First-principles data

GeSi2 (P3m1) / DFT (LDA) / lattice constant a: 3.855 Å / c: 19.11 Å
V3Al3Bi2Sb (C2) / TPSS (remark: doubtful: it includes the strain energy of another functional's geometry) / E_mix (ref. VAlBi and VAlSb, both P3112): 8.026 meV per atom
TiNbGeSi3 (C2), (100) face, slab thickness = 6.3 Å / DFT-PBEsol / E_vac − E_F: 4.36 eV
CuScAsCl (R3m), sheet, 2 layers / DFT-HSE06 (remark: doubtful: this k-mesh is coarse for a metal) / E_vac − E_F: 3.67 eV
ZrPtS2Se2 (Pm) / DFT-r2SCAN / reciprocal of the direction-averaged inverse hole effective mass: 0.700 m₀
Zn2SSe (P3m1), In_Zn (next to 1 S and 3 Se), 1 of 18 replaced / DFT-HSE06 (remark: doubtful) / total spin magnetic moment of the cell: 1 Bohr magnetons
Co2Ni2Si7Ge (Fmm2), B_i^{0}, 24-atom cell, μ_i = μ_i(pure element) / DFT-PBEsol (remark: doubtful: it includes the strain energy of another functional's geometry) / formation enthalpy: 2.97 eV
InGaSSe (R3m), two-dimensional crystal, 1L / PET-OMat-S+D3(BJ) (machine-learned potential) / E_form: -0.51 eV per atom
Hf3TiO8 (I-42m) / DFT-PBEsol / maximum zone-centre vibrational frequency of the computational cell: 737.5 cm⁻¹
Li4Zn4AsP3 (P-43m) / DFT-PBE (remark: doubtful) / direction-averaged optical dielectric constant: 10.52 / n_avg (long-wavelength limit, mean over directions): 3.243
Zr3W2Si3 (P63/mcm), Zr_W^{0}, 32-atom cell, μ_i = μ_i(pure element) / DFT-PBEsol / formation enthalpy: -0.49 eV
InAs, slab cut parallel to the (110) plane, thickness ≈ 9 Å, P substituted for the outermost As / PBE0@PBE / electron affinity (EA): 3.69 eV
TiGeO4 (Pmn21), (100) face, slab thickness = 7.3 Å / HSEsol / VBM depth below vacuum: 7.31 eV
BaSO3 (Pnma) / MS2 (remark: doubtful: it includes the strain energy of another functional's geometry) / E_form: -2.21 eV per atom [lab value: BaSO3 (P21/m): formation enthalpy = -282.5 kcal/mol (298 K)]
TiAl (P-6m2), (11-20) face, slab thickness = 8.6 Å / DFT-r2SCAN (remark: doubtful: it includes the strain energy of another functional's geometry) / specific surface energy: 1.60 J m⁻²
Hf2SnSiO8 (Cmm2), V_O^{0} (site 2 of 4), 24-atom supercell / HSE06@PBE / computed largest eigenvalue gap in the neighborhood of the Fermi level: 3.751 eV / computed HOMO-LUMO energy gap ΔE_HL: 3.751 eV
GeBiSbTe4 (R3m), two-dimensional crystal, N = 2 layers / DFT-HSE06 / computed band gap: 0.84 eV [lab value: bulk GeBiSbTe4 (trigonal, R-3m): band gap = 0.2 eV]
TaMoS2Se2 (P3m1), I_S (next to 3 Ta), 1 of 8 replaced / PBE+D3(BJ) / N(E) within ~0.4 eV of E_F: 0.258 states/eV per atom
Sn2Pb3Si3 (P3m1), P_Si (site 1 of 3), 16.7% P-doped / DFT-PBE / N(E) within ~0.4 eV of E_F: 0.220 states/eV per atom
C (R-3m), two-dimensional crystal, N = 3 layers / rev-vdW-DF2 (remark: doubtful) / E_vac − E_F: 4.44 eV [lab value: C (graphene monolayer, P63/mmc): work function = 4.4 eV (monolayer, UPS)]
Al4PAs3 (Amm2), V_Al^{0} (next to 4 As), 64-atom cell, μ_i = μ_i(pure element) / DFT (LDA) (remark: doubtful: it includes the strain energy of another functional's geometry) / formation enthalpy: 4.44 eV
Ta2WMo2C5 (P3m1) / vdW-DF-cx / N(E) within ~0.4 eV of E_F: 0.412 states/eV per atom
ZnSnN2 (Pca21), (100) face, slab thickness = 11.8 Å / DFT-PBE / average nearest-neighbour interatomic distance: 2.014 Å / film thickness (nucleus to nucleus): 9.834 Å / shortest interatomic distance: 1.904 Å
Ta2O5 (Cmmm), (010) face, slab thickness = 6.6 Å / DFT-PBE / electron affinity (EA): 3.70 eV [lab value: Ta2O5 (phase not stated): electron affinity = 3.2 eV]